DFT results

formula, space group, method, V/N [Å³/atom], measured
Fe5Ni6Ge, Immm, r2SCAN meta-GGA, 11.3, -
MgO, Fm-3m, HSE06+D3, 8.9, "volume = 9.28 Å³/atom (77 K, diffraction)"